Benchmark for TaPt3 (Pmmn)

Volume. Calculations give 15.37 Å³/atom with PBEsol, 15.59 Å³/atom with r2SCAN, 15.48 Å³/atom with HSE06, 15.92 Å³/atom with PBE, 15.87 Å³/atom with PET-OMat-S (machine-learned potential), 15.44 Å³/atom with r2SCAN+rVV10, 16.07 Å³/atom with EAM (force field), 15.35 Å³/atom with PET-OMAD-S (machine-learned potential), 15.99 Å³/atom with CHGNet 0.3.0 (machine-learned potential) and 15.44 Å³/atom with OFR2. In the lab it is 15.39 Å³/atom (diffraction).